First-principles data

monoclinic Br1 F1 O2 in Cc, monoclinic
functional: PBEsol+D3
remark: doubtful
CBM effective mass: 1.36 m_0

L10 NiFe
functional: MEAM (force field)
volume per atom: 11.5 Å3/atom
lab value: volume = 11.49 Å³/atom (diffraction)